DFT results

## Ruddlesden–Popper Sr3Ti2O7 (space group I4/mmm), W substituting for Ti, 1 in 4
DSH results
remark: doubtful: the moment doesn't fit the electron count, so bands are partly filled on this k-mesh
calculated width of the largest electronic gap close to E_F: 2.869 eV
calculated HOMO-LUMO gap: 0.000 eV
net spin magnetisation per cell: 1.499 μ_B
largest local magnetic moment (spin contribution): 0.814 μ_B
experimental value: undoped Sr3Ti2O7 (layered perovskite, I4/mmm): band gap 3.2 eV

## rhombohedral Sb2Te3 (space group R-3m), Cu substituting for Sb, 7.14% Cu
optB86b-vdW results
calculated width of the largest electronic gap close to E_F: 0.431 eV
calculated HOMO-LUMO gap: 0.000 eV
experimental value: undoped Sb2Te3 (R-3m): band gap 0.3 eV (300 K)

## periclase (MgO), gold-on-magnesium substitution, on 1 of 16 sublattice sites
B1WC results
remark: doubtful
calculated width of the largest electronic gap close to E_F: 1.976 eV
experimental value: undoped MgO (rocksalt, Fm-3m): band gap 7.77 eV (300 K)

## ordered Sn₀.₅Ge₀.₅Se₂, antimony-on-tin substitution in a sheet, on 1 of 4 sublattice sites
HSE results
calculated width of the largest electronic gap close to E_F: 0.528 eV
calculated HOMO-LUMO gap: 0.000 eV

## Ca2TiO4 (space group Fddd)
DD-RSH-CAM results
calculated width of the largest electronic gap close to E_F: 7.075 eV
calculated HOMO-LUMO gap: 7.075 eV

## MnC₄N₆ (space group P4₂/mnm), boron-on-carbon substitution, with 12.5% boron
HSE results
remark: not the ground state
calculated width of the largest electronic gap close to E_F: 3.095 eV
calculated HOMO-LUMO gap: 3.095 eV
net spin magnetisation per cell: 9 μ_B
largest local magnetic moment (spin contribution): 4.412 μ_B

## CsCaBr₃ (space group Cmcm)
DFT-LDA results
calculated width of the largest electronic gap close to E_F: 4.048 eV
calculated HOMO-LUMO gap: 4.048 eV

## Mg₃Cd₃Se₅Te (space group P3m1)
GGA-PBEsol results
calculated width of the largest electronic gap close to E_F: 0.469 eV
calculated HOMO-LUMO gap: 0.469 eV

## Ag6TeO6 (space group R-3), neutral Ag vacancy, 26-atom cell
optB88-vdW results
remark: doubtful: the moment doesn't fit the electron count, so bands are partly filled on this k-mesh
calculated width of the largest electronic gap close to E_F: 0.264 eV
calculated HOMO-LUMO gap: 0.000 eV

## Hg₂Zn₂STe₃ (space group Cm), neutral vacancy on the zinc sublattice (next to 4 Te), 32-atom supercell
HSE results
calculated width of the largest electronic gap close to E_F: 0.557 eV
calculated HOMO-LUMO gap: 0.000 eV

## RbSO₂H (space group C2/m), radium-on-rubidium substitution (5-fold site), on 1 of 8 sublattice sites
DD-PBE0 results
calculated width of the largest electronic gap close to E_F: 3.869 eV
calculated HOMO-LUMO gap: 3.869 eV
net spin magnetisation per cell: 1 μ_B
largest local magnetic moment (spin contribution): 0.372 μ_B

## Cd₂Ge₂P₃As (space group C2), silicon-on-arsenic substitution, on 1 of 4 sublattice sites
mBJ results
calculated width of the largest electronic gap close to E_F: 0.779 eV
calculated HOMO-LUMO gap: 0.472 eV

## Ba₂CdH₆ (space group I4/mmm), zinc-on-cadmium substitution, on 1 of 5 sublattice sites
r²SCAN+SOC results
calculated width of the largest electronic gap close to E_F: 1.984 eV
calculated HOMO-LUMO gap: 1.984 eV

## Rb₂KAg₃Sb₂ (space group R3̄m), sodium-on-potassium substitution, on 1 of 4 sublattice sites
r²SCANh results
calculated width of the largest electronic gap close to E_F: 1.705 eV
calculated HOMO-LUMO gap: 1.705 eV

## ZrNb3O6 (space group R-3), Mo substituting for Nb, 1 in 12
HSE results
calculated width of the largest electronic gap close to E_F: 1.574 eV
calculated HOMO-LUMO gap: 1.574 eV
net spin magnetisation per cell: 1 μ_B
largest local magnetic moment (spin contribution): 0.710 μ_B

## monoclinic InVO₄ (space group C2/m), zirconium-on-vanadium substitution (site 1 of 2), on 1 of 4 sublattice sites
DD-RSH-CAM results
calculated width of the largest electronic gap close to E_F: 3.701 eV
calculated HOMO-LUMO gap: 3.701 eV
net spin magnetisation per cell: 1 μ_B
largest local magnetic moment (spin contribution): 0.561 μ_B

## In2Ga3AlN6 (space group R3)
DD-r²SCANH results
calculated width of the largest electronic gap close to E_F: 2.688 eV
calculated HOMO-LUMO gap: 2.688 eV

## Ga₂Se₃ (space group C2/m)
HSE06+D3(BJ) results
calculated width of the largest electronic gap close to E_F: 1.989 eV
calculated HOMO-LUMO gap: 1.989 eV
experimental value: Ga2Se3 (phase not stated): band gap 1.9 eV

## InGa4N5 (space group Cm), neutral H interstitial, 30-atom cell
r²SCAN results
calculated width of the largest electronic gap close to E_F: 1.436 eV
calculated HOMO-LUMO gap: 0.000 eV
experimental value: InGa4N5 (alloy, P63mc): band gap 2.66 eV (film, 45 nm, band-edge photoluminescence peak)

## Ga6Al2Se5S3 (space group P3m1)
RS-DDH results
calculated width of the largest electronic gap close to E_F: 2.007 eV
calculated HOMO-LUMO gap: 2.007 eV

## CsCuS (space group Cmcm), phosphorus-on-sulfur substitution, on 1 of 12 sublattice sites
DFT-LDA results
calculated width of the largest electronic gap close to E_F: 1.398 eV
calculated HOMO-LUMO gap: 0.109 eV

## quartz-type GeO₂, manganese-on-germanium substitution, on 1 of 9 sublattice sites
r²SCAN+rVV10 results
calculated width of the largest electronic gap close to E_F: 1.381 eV
calculated HOMO-LUMO gap: 1.381 eV
experimental value: undoped GeO2 (hexagonal, quartz type, P3121): band gap 6.6 eV

## Bi₂Sb₄S₂Te₇ (space group P3m1), neutral vacancy on the antimony sublattice (site 3 of 4), 45-atom supercell
r²SCAN+D3(BJ) results
calculated width of the largest electronic gap close to E_F: 0.459 eV
calculated HOMO-LUMO gap: 0.000 eV

## CuAlSSe (space group I212121), Ga substituting for Al, 1 in 8
r²SCAN+rVV10 results
calculated width of the largest electronic gap close to E_F: 1.669 eV
calculated HOMO-LUMO gap: 1.669 eV

## InSeS (space group P21/c), neutral H interstitial, 24-atom cell
HSE results
calculated width of the largest electronic gap close to E_F: 1.087 eV
calculated HOMO-LUMO gap: 0.000 eV

## cubic SrTiO3 (space group Pm-3m), Ce substituting for Sr, 12.5% Ce
r²SCAN results
remark: doubtful: the moment doesn't fit the electron count, so bands are partly filled on this k-mesh
calculated width of the largest electronic gap close to E_F: 1.835 eV
calculated HOMO-LUMO gap: 0.000 eV
experimental value: undoped SrTiO3 (cubic perovskite, Pm-3m): band gap 3.2 eV

## CuCdAlS3 (space group Cm), neutral S vacancy (next to 2 Al, 1 Cd and 1 Cu), 36-atom cell
DD-r²SCANH results
calculated width of the largest electronic gap close to E_F: 1.720 eV
calculated HOMO-LUMO gap: 1.720 eV

## InSbSe, lead-on-antimony substitution (site 2 of 2) in a sheet, on 1 of 12 sublattice sites
HSE results
calculated width of the largest electronic gap close to E_F: 1.126 eV
calculated HOMO-LUMO gap: 0.619 eV
net spin magnetisation per cell: 1 μ_B
largest local magnetic moment (spin contribution): 0.126 μ_B

## Bi₃AsS₆ (space group Cmc2₁), selenium-on-sulfur substitution (next to 1 As and 3 Bi), on 1 of 24 sublattice sites
BEEF-vdW results
calculated width of the largest electronic gap close to E_F: 1.464 eV
calculated HOMO-LUMO gap: 1.464 eV

## Rb₂Te₅ (space group C2/m), neutral vacancy on the tellurium sublattice (3-fold site), 28-atom supercell
HSE results
calculated width of the largest electronic gap close to E_F: 1.123 eV
calculated HOMO-LUMO gap: 1.123 eV

## Pb₅SSe₂Te₂ (space group C2/m)
HSE results
calculated width of the largest electronic gap close to E_F: 0.869 eV
calculated HOMO-LUMO gap: 0.869 eV

## Ga₆PAs₅ (space group P4̄m2), neutral vacancy on the gallium sublattice (site 2 of 3), 24-atom supercell
HSE results
calculated width of the largest electronic gap close to E_F: 1.173 eV
calculated HOMO-LUMO gap: 0.000 eV